Simulation summary

compound	symmetry	case	lab value	theory	remark	result
Nb3Sb (niobium antimonide)	#131	neutral antisite Nb on the Sb sublattice, -2.4% biaxial (001) strain, 32-atom supercell, Nb-rich conditions	-	r2SCAN+SOC	doubtful: it includes the strain energy of another functional's geometry	formation energy 0.3 eV
ordered Ti2CTe1.5Se0.5	#38	-	-	optB88-vdW	-	formation enthalpy -0.6 eV per atom
Ge2SiN4	#6	neutral vacant Si site (site 2 of 2), supercell of 42 atoms	-	r2SCAN+rVV10	-	total magnetization of the cell 4 Bohr magnetons; maximum local spin moment 0.774 Bohr magnetons
alpha-elemental iron	-	(001) surface, thickness t = 4.3 Å	-	LDA	-	net spin moment 2.8 μB per atom
Co3Cu3Cd2N2 (cobalt copper cadmium nitride)	#115	-	-	PBE	-	formation enthalpy 0.2 eV per atom
GeCrTe3	#148	-	net moment = 0.6 μB/atom (roughly, at 2 K, by SQUID magnetometry, on a single crystal)	PBE+D3(BJ)	-	net spin moment 0.6 μB per atom
NbW2SnS8 (niobium tungsten tin sulfide)	#187	S-site Te (site 2 of 4), 1 in every 24 substituted	-	revTPSS	-	density of states N(E) averaged over approximately EF ± 0.4 eV 0.228 states/eV per atom
rock-salt zirconium mononitride	-	(001) surface, thickness t = 6.8 Å	-	PBEsol	-	density of states N(E) averaged over approximately EF ± 0.2 eV 0.311 states/eV per atom
Si3C	P3m1	neutral H interstitial, 36-atom cell, Si-rich	-	r²SCAN	doubtful: it includes the strain energy of another functional's geometry	formation energy 0.5 eV
Be3ZnO4 (beryllium zinc oxide)	#38	(010) surface, thickness t = 17.0 Å	-	PBE+D3(BJ)	-	calculated minimum direct band gap 2.648 eV
TiGeO4	Cmmm	(010) surface, 9.6 Å film	-	PBEsol	-	VBM depth below vacuum 7.5 eV
In2Al4P3As3	#8	neutral antisite P on the Al sublattice (site 3 of 4), supercell of 36 atoms	-	r²SCAN	-	mean outward NN displacement Δr around the defect 0.071 Å; maximum host-atom displacement 0.137 Å
MgHfTa2O8 (magnesium hafnium tantalum oxide)	#5	neutral vacant O site (site 2 of 4), 24-atom supercell, elemental reference states	-	SevenNet-0 (machine-learned potential)	-	formation energy 6.2 eV
ordered In0.25Al0.5Ga0.25Sb	#25	-	-	PBE	-	directionally averaged hole effective mass (harmonic mean) 0.060 m_0; G_Hill 26.21 GPa; Young's modulus (Voigt–Reuss–Hill average) 65.84 GPa; highest zone-center phonon frequency of the computed cell 306.5 1/cm; InGa3Sb4–InAl3Sb4 mixing energy (Pmm2 endmembers as reference) 1.130 meV per atom; Poisson's ratio (Hill) 0.256
InAlS3 (indium aluminum sulfide)	#148	S-site Cl, 1 in every 18 substituted	-	PBEsol	doubtful: the moment doesn't fit the electron count, so bands are partly filled on this k-mesh	total magnetization of the cell 0.876 Bohr magnetons; maximum local spin moment 0.212 Bohr magnetons
AlBN2	P3m1	(11-20) surface, 5.7 Å film	-	HSE06	-	calculated minimum direct band gap 3.501 eV
RuNiSnSi	Pmn21	-	-	r²SCAN	-	volume 16 Å³/atom
baddeleyite (zirconium oxide)	-	(010) surface, thickness t = 7.8 Å	ZrO2 (monoclinic, P21/c): mean surface energy = 2.9 J/m² (surface enthalpy, hydrated surface, averaged over facets, calorimetry on nanoparticles)	WC	doubtful: it includes the strain energy of another functional's geometry	surface formation energy 2.6 J m-2
nickel	#225	-	volume = 10.94 Å³/atom (293 K, diffraction)	PBEsol	-	volume 10 Å³/atom
anti-ThCr2Si2-type La2BiO2	-	(101) surface, thickness t = 7.7 Å	-	r²SCAN	-	density of states N(E) averaged over approximately EF ± 0.2 eV 0.328 states/eV per atom
intermetallic Ti3TaNi2Al6	#10	-	-	SevenNet-0 (machine-learned potential)	-	incompressibility 148 GPa
ordered Sn0.25Si0.75O2	#65	neutral vacant Si site (site 2 of 2), supercell of 24 atoms	-	PBEsol	doubtful: the cell isn't fully relaxed	total magnetization of the cell 2.361 Bohr magnetons; maximum local spin moment 0.538 Bohr magnetons
A15 Mo3Al	#223	neutral antisite Al on the Mo sublattice, supercell of 32 atoms	-	PBEsol	-	mean outward NN displacement Δr around the defect 0.002 Å; maximum host-atom displacement 0.043 Å
titanium monosilicide	#65	(010) surface, thickness t = 10.3 Å	-	PBEsol	-	surface formation energy 1.4 J m-2